Computed values

Ti<sub>4</sub>HfN<sub>5</sub> (I4/m) | PET-OMat-S (machine-learned potential) | bulk elastic modulus 264 GPa
MoWSSe<sub>3</sub> (P3m1), neutral Se monovacancy (VSe) (site 1 of 3), 24-atom cell, from the pure elements | PBE+D3(BJ) | defect formation enthalpy ΔH<sub>f</sub> 3.08 eV
Ga<sub>2</sub>BAsSb<sub>2</sub> (Imm2), (100) surface plane, 7.9 Å film | PBE+D3(BJ) (remark: doubtful: the gap is so narrow that the bands may be crossed or inverted) | computed minimum vertical band gap 0.058 eV
β-Ge3N4 (P63/m), (0001) surface, 4.6 Å film | PBE0@PBE | computed VBM–CBM gap 2.35 eV
PbSiGe<sub>2</sub> (Pmm2), P replacing Si (PSi), 12.5% P | r2SCAN (remark: doubtful) | electronic density of states near the Fermi level (within about 0.4 eV) 0.137 states/eV per atom
InScYN<sub>3</sub> (Imm2), (100) surface plane, 8.4 Å film | PBE+rVV10L | vacuum work function 3.89 eV
AlScGa<sub>2</sub>O<sub>6</sub> (P1) | WC (remark: doubtful: it includes the strain energy of another functional's geometry) | enthalpy of mixing ΔH<sub>mix</sub> from the Cm end members GaAlO<sub>3</sub> and GaScO<sub>3</sub> 2.374 meV per atom
alpha-GeSe (Pnma), nanosheet, 2 layers | rev-vdW-DF2 | computed minimum vertical band gap 1.007 eV; vs observed: GeSe (Pnma): smallest direct gap = 1.52 eV (nanostructure, 4 layers, diffuse reflectance)
TiZrPb<sub>2</sub>O<sub>6</sub> (Pm), neutral O monovacancy (VO) (next to 2 Zr), 30-atom cell | r2SCAN | average outward relaxation of the first-neighbor shell around the defect 0.025 angstrom | maximum change in position of a host atom 0.144 angstrom
TiCuAl3 (P3m1), (11-20) surface, 8.3 Å film | PBEsol | vacuum work function 3.99 eV
AgMg (R-3m), (11-20) surface plane, 7.5 Å film | LDA | computed VBM–CBM gap 0.00 eV; vs observed: bulk AgMg (Pm-3m): band gap = 0 eV (metallic, no gap)
TiSi2C3 (P63mc) | PET-OMat-S (machine-learned potential) | bulk elastic modulus 184 GPa